Simulation summary

* orthorhombic ordered ZnGa₀.₅Al₀.₅Te₂ in Ama2: r2SCAN meta-GGA average volume per atom 30.3 Å3/atom
* monoclinic PdTcBr₆ in C2/m: r2SCAN+rVV10 average volume per atom 28.4 Å3/atom
* tetragonal Na₂AgBr₃ in P4/nmm: optB86b-vdW average volume per atom 25.3 Å3/atom
* monoclinic YOF in P2₁/c, spin-paired calculation: r2SCANh average volume per atom 14.1 Å3/atom [expt.: YOF (R-3m): volume 13.10 Å³/atom (diffraction)]
* cubic HfPt₆Sn in Fm-3m: DFT (PBE) average volume per atom 16.6 Å3/atom
* orthorhombic HfGe₂ in Cmcm: DFT (PBE) average volume per atom 18.1 Å3/atom [expt.: volume 18.03 Å³/atom (diffraction)]
* trigonal LiCoS₂ in P-3m1: r2SCAN meta-GGA average volume per atom 14.2 Å3/atom
* orthorhombic NaCuVS₃ in Pnma: r2SCAN meta-GGA average volume per atom 19.5 Å3/atom
* cubic Ru₂TiIn in Fm-3m: r2SCAN meta-GGA average volume per atom 15.4 Å3/atom
* tetragonal Cs₂AgBiI₆ in I4/m: r2SCAN meta-GGA average volume per atom 44.3 Å3/atom
* orthorhombic SrMgSi in Pnma: LAK average volume per atom 25.3 Å3/atom
* CsCdSb in P-6m2: r2SCAN+rVV10 average volume per atom 39.7 Å3/atom